rev-vdW-DF2 predicts that SnPbS2 [Pm] has a cell volume per atom of 25.4 Å^3/atom.
MACE-MPA-0+D3(BJ) (machine-learned potential) predicts that chalcopyrite CuAlS2 [I-42d] has a cell volume per atom of 18.1 Å^3/atom. Experimentally, it has a volume of 18.57 Å³/atom (diffraction).
DFT-HSE06 gives TiRhNiCu [Pmmm] a bulk modulus K of 203 GPa.
r2SCAN+D3(BJ) gives ZnIn2Se4 [R3m] (on the lattice of ZnIn2S4) (remark: without LO-TO splitting) a highest phonon wavenumber at q = 0 (without LO–TO splitting) of 280 cm⁻¹.
DFT-PBEsol gives FrCsAgGaCl6 [F-43m] (on the lattice of FrCsAgInCl6) (remark: doubtful) a direction-averaged optical dielectric constant of 4.006 and a static refractive index n(0) averaged over directions of 2.002.
DSH+SOC gives Na2Hg2TeSe [C2/m] a computed Eg^dir of 2.073 eV.
PET-OMAD-S (machine-learned potential) gives Nb2Zr2C3 [R3m] a bulk modulus K of 186 GPa.
DFT-r2SCAN predicts that CaLaS2 [P4/mmm] has a computed Eg of 0.00 eV.
DFT-HSE06 gives Pb4S2SeTe [I-4m2] (at 1.5 GPa) a computed Eg^dir of 0.440 eV.
HSE12s predicts that YTiCu2 [P4/mmm] (on the lattice of YTiRu2) has a computed Eg of 0.00 eV.
DFT-r2SCAN gives Cd2HgZnS4 [P-4m2] a direction-averaged hole mass mh (harmonic mean) of 0.313 m_e.
DFT-PBEsol gives ordered Hf0.25Zr0.75O2 [C222] a bulk modulus K of 185 GPa.